## AlBNP (P-6m2, #187)
PET-MAD-S 1.6+D3(BJ) (machine-learned potential) results
volume per atom: 14.8 Å³/atom

## TaTi3Si4 (Pmmm), +0.8% biaxial strain in the (001) plane
PBE results
volume per atom: 15.2 Å³/atom

## NiAl6 (I4/mmm, #139)
PBE results
volume per atom: 15.1 Å³/atom

## SiGe (P63mc, #186)
Tersoff (force field) results
volume per atom: 21.3 Å³/atom

## Hf2TaS3Te3 (Cm, #8)
rev-vdW-DF2 results
volume per atom: 24.6 Å³/atom

## PtCo3SiS2 (R-3m, #166), at 15 GPa
PBEsol results
volume per atom: 12.0 Å³/atom

## VCrSe2 (C2/m, #12), uniaxial strain ε = +1.2% along [010]
PBE results
volume per atom: 18.2 Å³/atom

## WC-type MoN (P-6m2, #187)
LDA results
volume per atom: 9.7 Å³/atom
expt.: MoN (P63mc): volume = 10.01 Å³/atom (diffraction)

## MgZnTe2 (P-4m2)
PBE results
volume per atom: 32.0 Å³/atom

## NbWO4 (I-4m2, #119)
PET-MAD-S 1.6 (machine-learned potential) results
volume per atom: 11.3 Å³/atom

## cubic BaPbO3
r2SCAN results
volume per atom: 15.9 Å³/atom
expt.: BaPbO3 (C2/m): volume = 15.47 Å³/atom (diffraction)

## In2Ga2P3Sb (Amm2, #38), uniaxial strain ε = -2.4% along [100]
PBE+D4 results
volume per atom: 24.5 Å³/atom